tetragonal In<sub>2</sub>AuAgSe<sub>4</sub> (I-4); SCAN+rVV10 (remark: doubtful: it includes the strain energy of another functional's geometry); formation energy -0.37 eV atom⁻¹
cubic Cu<sub>2</sub>TaMg (Fm-3m); PET-OMAD-S (machine-learned potential); longitudinal wave speed c<sub>L</sub> in a polycrystal 4.702 km/s; shear sound speed (polycrystalline) 2.457 km/s; θ<sub>D</sub> from elastic constants 336.2 K
trigonal Sn<sub>2</sub>Au<sub>2</sub>MgSr (P-3m1); DFT-HSE06; bulk modulus B 61 GPa
Mg2Cd5STe6 (R3m), +1.2% biaxial strain in the (0001) plane; B3LYP+SOC; calculated electronic band gap 1.12 eV
gallium antimonide (GaSb); B1WC; volume 28.0 Å^3/atom
monoclinic Zn<sub>2</sub>CdRbCsO<sub>4</sub> (Cm); DFT-HSE06 (remark: doubtful: the cell and its end members may not have kept one structure); formation energy referenced to the C2/m phases of Rb<sub>2</sub>CdZn<sub>2</sub>O<sub>4</sub> and Cs<sub>2</sub>CdZn<sub>2</sub>O<sub>4</sub> 3.499 meV/atom
tetragonal CoMo<sub>4</sub>Si (I422); DFT-HSE06 (remark: doubtful: it includes the strain energy of another functional's geometry); formation energy 0.00 eV atom⁻¹
monoclinic Al<sub>3</sub>GaP<sub>3</sub>Sb (Cm), external pressure of 2 GPa; PET-OMat-S (machine-learned potential); lowest optical phonon frequency at Γ (imaginary shown as negative) 56.46 cm⁻¹
tetragonal NiPt<sub>2</sub>W (I4/mmm); DFT-r2SCAN; lowest optical phonon frequency at Γ (imaginary shown as negative) 112.5 cm⁻¹
orthorhombic ZnCoHf (Cmcm), uniaxially strained by +1.5% along [100], zero transverse strain; DFT-PBEsol (remark: without LO-TO splitting); highest Γ-point phonon frequency 262 cm⁻¹
orthorhombic ZnAgCoSc (Imm2); DFT-PBEsol; volume 14.9 Å^3/atom
tetragonal PbRh<sub>4</sub>Y<sub>4</sub>Si<sub>3</sub> (I4mm); r2SCAN+SOC; volume 19.9 Å^3/atom
hexagonal Ga<sub>3</sub>Cu<sub>2</sub>La (P6/mmm), +0.8% equibiaxial strain in (10-10); PET-OMat-S (machine-learned potential); lowest optical phonon frequency at Γ (imaginary shown as negative) 68.75 cm⁻¹
trigonal Ag<sub>2</sub>LuLiP<sub>2</sub> (P-3m1); DFT-PBEsol; lowest optical phonon frequency at Γ (imaginary shown as negative) 65.90 cm⁻¹
tetragonal HgMgTe<sub>2</sub> (P-4m2), (001) biaxial strain, ε<sub>∥</sub> = +1%, ε<sub>⊥</sub> = 0; DFT-PBEsol (remark: without LO-TO splitting); highest Γ-point phonon frequency 242 cm⁻¹
rhombohedral perovskite LAO, [1-100], [11-20] shear strain component = +0.75%; QSGW (remark: doubtful: the cell may not be fully relaxed); calculated direct band gap 6.292 eV [measured: unstrained LaAlO3 (R-3c): band gap 5.6 eV (single crystal, optical measurement)]
cubic Sc<sub>6</sub>SiGeC<sub>2</sub> (Fm-3m), -1.6% equibiaxial strain in (001); DFT (LDA); density of states within about 0.2 eV of the Fermi energy 0.461 states/eV per atom
hexagonal ScRbTe<sub>2</sub> (P6<sub>3</sub>/mmc); DFT-HSE06; calculated electronic band gap 1.68 eV
monoclinic Sn<sub>2</sub>Zn<sub>3</sub>Te<sub>5</sub> (C2/m); PET-OMAD-S (machine-learned potential) (remark: without LO-TO splitting); highest Γ-point phonon frequency 146 cm⁻¹
tetragonal Ir<sub>2</sub>TiCaGe (I-4m2); DFT-HSE06; formation energy -0.75 eV atom⁻¹
aluminum nitride (AlN), -2.25% equibiaxial strain in (11-20); DFT-r2SCAN (remark: without LO-TO splitting); highest Γ-point phonon frequency 766 cm⁻¹ [measured: AlN (F-43m): highest zone-centre phonon 646 cm⁻¹ (film, infrared spectroscopic ellipsometry)]
tetragonal AlZn<sub>3</sub>Pt<sub>4</sub> (I4/mmm); optPBE-vdW; calculated electronic band gap 0.00 eV
orthorhombic Ga<sub>2</sub>InAuBa (Imm2); vdW-DF-cx; volume 24.3 Å^3/atom
monoclinic Ge<sub>5</sub>Si<sub>3</sub> (Pm); DFT-HSE06; volume 21.7 Å^3/atom
CsRbLi4BiSb (Pmm2), pressure: 4 GPa; evGW@r2SCAN; calculated direct band gap 2.048 eV
KSbS2 (C2/c); DFT-PBEsol (remark: without LO-TO splitting); highest Γ-point phonon frequency 321 cm⁻¹
orthorhombic Cd<sub>2</sub>MgS<sub>3</sub> (Immm), [010], [001] shear strain component = +4.5%; DFT-r2SCAN; lowest optical phonon frequency at Γ (imaginary shown as negative) 82.34 cm⁻¹; direction-averaged lattice contribution to the thermal conductivity at room temperature 2.681 W/m-K; average lattice thermal conductivity of the isotopically pure crystal at room temperature 2.692 W/m-K
orthorhombic TaLaN<sub>2</sub>O (Fmm2); DFT-PBEsol; lowest optical phonon frequency at Γ (imaginary shown as negative) -33.22 cm⁻¹; mean clamped-ion dielectric constant 10.45; direction-averaged n(0) 3.233
rhombohedral PbCaTe<sub>2</sub> (R-3m); DFT-PBEsol; bulk modulus B 42 GPa
tetragonal Sn<sub>3</sub>Si<sub>7</sub> (I-4m2), uniaxially strained by +3% along [110]; AM05+SOC; calculated electronic band gap 0.00 eV
In2Ti2O7 (C2/m); SevenNet-0 (machine-learned potential); bulk modulus B 121 GPa
tetragonal ReK<sub>2</sub>RbO<sub>4</sub> (I-4); DFT-PBEsol; second-order elastic constant C<sub>13</sub> 22.96 GPa; second-order elastic constant C<sub>33</sub> 27.82 GPa; second-order elastic constant C<sub>44</sub> 13.24 GPa; Poisson's ratio (Voigt–Reuss–Hill average) 0.303; longitudinal wave speed c<sub>L</sub> in a polycrystal 3.384 km/s; shear sound speed (polycrystalline) 1.798 km/s